Computed values

crystal; symmetry; system; theory; remark; CBM depth below vacuum [eV]; observed
chalcopyrite CuAlS2; -; (110)-oriented surface, t_film = 7.5 Å; DFT (PBE); -; 3.73; -
Li2AgAlN2; Pmn2_1, #31; (100)-oriented surface, t_film = 6.4 Å; DFT (PBE); doubtful: the cells may differ in a second way, such as a distortion that only some of them made, so their differences needn't come from the stated change; 1.78; -
TaVO5; P21/m; (010) surface, 7.5 Å film; r2SCAN+rVV10; -; 4.94; -
ordered MoSe0.5S1.5; Cm, #8; isolated sheet, 2 layers thick; PBE+D3(BJ); doubtful; 3.84; -
alpha-quartz SiO2; -; (0001)-oriented surface, t_film = 7.3 Å; DFT-LDA; -; 5.02; SiO2 (amorphous): electron affinity = 0.9 eV (300 K, approximate)
beta-InSe; -; isolated sheet, 1 monolayer; HSE06@PBE; -; 4.11; InSe (layered, R3m): electron affinity = 4.45 eV (few layers)
HfO2; P4_2/nmc, #137; (100)-oriented surface, t_film = 3.6 Å; DFT (PBE); -; 2.04; HfO2 (phase not stated): electron affinity = 2.5 eV
Bi3SbTe6; -; neutral Te-site vacancy (VTe) (site 4 of 6) in a sheet, 20 atoms/cell; optB88-vdW; -; 4.56; -